Computed values

When monoclinic PdNiY2Si in Cm, no. 8 is calculated with PET-OMat-S (machine-learned potential), the cell volume per atom is 19 A^3/atom.
When TiSi in Cmmm is calculated with DFT-r2SCAN, the cell volume per atom is 14 A^3/atom.
When InGa2As2Sb in P1 is calculated with DFT-r2SCAN, the cell volume per atom is 27 A^3/atom.
We ran DFT-PBEsol on PdAgO2 in C2/m and found that its cell volume per atom is 13 A^3/atom.
When AgAuSb2Te2 in Cm is calculated with HSEsol+SOC, the cell volume per atom is 27 A^3/atom.
When BaSrMgS2I2 in I4mm is calculated with DFT-PBEsol, the cell volume per atom is 30 A^3/atom.
When stibnite Sb2S3 is calculated with r²SCAN+D3(BJ), the cell volume per atom is 24 A^3/atom. Experiment gives Sb2S3 (Pnma) a volume of 24.30 Å³/atom (diffraction).
We ran DFT-PBEsol on monoclinic Cd3PbS4 in Cm, no. 8 and found that its cell volume per atom is 25 A^3/atom.
We ran DFT-PBEsol on cubic Sn2Ca6O in Fm-3m, no. 225 and found that its cell volume per atom is 26 A^3/atom.
We ran PET-MAD-S 1.6 (machine-learned potential) on tetragonal MgRb2Cl2Br2 in I4/mmm, no. 139 and found that its cell volume per atom is 31 A^3/atom.
We ran PET-MAD-S 1.6+D3(BJ) (machine-learned potential) on triclinic CuC3NH4I in P-1, no. 2 and found that its cell volume per atom is 12 A^3/atom. Measurements on it find a volume of 13.11 Å³/atom (293 K, diffraction).
When orthorhombic SnPbSTe in Pmm2, no. 25 is calculated with SG4, the cell volume per atom is 28 A^3/atom.